First-principles data

According to DFT-r2SCAN, YAlO3 (Imma) has a shear modulus of 107 GPa and a Young's modulus of 274 GPa.
According to DFT-r2SCAN, PdPtAg (#44) has a shear modulus of 54 GPa and a Young's modulus of 146 GPa.
According to DFT-r2SCAN, ordered Sc$_{0.5}$Al$_{0.5}$N (#166) has a shear modulus of 164 GPa and a Young's modulus of 401 GPa.
At the DFT-r2SCAN level, Ba2Pd6Sb (C2/m) shows a shear modulus of 23 GPa and a Young's modulus of 64 GPa.
According to DFT-r2SCAN, beryllium silicate (Be$_2$SiO$_4$) (#122) has a shear modulus of 128 GPa and a Young's modulus of 317 GPa. When Be2SiO4 (R-3) is measured, the shear modulus is 98.9 GPa (isotropic average of measured elastic constants).
At the DFT (LDA) level, NaSrPd$_4$ (#65) shows a shear modulus of 34 GPa and a Young's modulus of 90 GPa.
According to DFT-r2SCAN, SrBeS$_2$ (#122) has a shear modulus of 27 GPa and a Young's modulus of 70 GPa.
At the DFT-r2SCAN level, Zr12P13Se11 (Pmm2) shows a shear modulus of 31 GPa and a Young's modulus of 75 GPa.
According to DFT-r2SCAN, RuB4S4 (P1) has a shear modulus of 132 GPa and a Young's modulus of 300 GPa.
According to PBE in a virtual crystal, strained W–4Os (glide component −1%, normal component +1%) has a shear modulus of 155 GPa, a tetragonal shear modulus C′ of 162 GPa and a Peierls stress of 0.899 GPa.
According to DFT-r2SCAN, MgTiO$_2$ (#194) has a shear modulus of 169 GPa and a Young's modulus of 400 GPa.
According to DFT-r2SCAN, Li$_2$SrO$_2$ (#164) has a shear modulus of 58 GPa and a Young's modulus of 142 GPa.
At the DFT-r2SCAN level, scandium oxyfluoride (ScOF) (#29) shows a shear modulus of 64.5 GPa and a Young's modulus of 169 GPa.
According to DFT-r2SCAN, Zr2Al5Sn (P4/mmm) has a shear modulus of 86 GPa and a Young's modulus of 204 GPa.
According to DFT-r2SCAN, HfSiO4 (I41/amd) has a shear modulus of 114 GPa and a Young's modulus of 296 GPa. As measured, HfSiO4 (I41/amd) has a Young's modulus of 297 GPa (powder, nanoindentation).
At the r2SCAN+rVV10 level, KSiHS (#11) shows a shear modulus of 10.8 GPa and a Young's modulus of 28.6 GPa.
At the DFT-r2SCAN level, BaY$_2$PdO$_5$ (#127) shows a shear modulus of 69 GPa and a Young's modulus of 180 GPa.
According to r2SCAN+rVV10, BPSe$_2$S$_2$ (#81) has a shear modulus of 28 GPa and a Young's modulus of 69 GPa.
At the DFT-r2SCAN level, Nd3AlTi3O12 (P1) shows a shear modulus of 92 GPa and a Young's modulus of 236 GPa.
At the DFT-r2SCAN level, B4AsP3 (I-42m) shows a shear modulus of 164 GPa and a Young's modulus of 368 GPa.
According to r2SCAN+rVV10, aluminium arsenate (AlAsO$_4$) (#109) has a shear modulus of 154 GPa and a Young's modulus of 379 GPa.
At the DFT-r2SCAN level, phosphorus oxynitride (PON) (#24) shows a shear modulus of 60 GPa and a Young's modulus of 133 GPa.
At the DFT-r2SCAN level, MgWO$_3$ (#2) shows a shear modulus of 91 GPa and a Young's modulus of 235 GPa.
According to DFT-r2SCAN, PaRu3B (Pm-3m) has a shear modulus of 118 GPa and a Young's modulus of 305 GPa.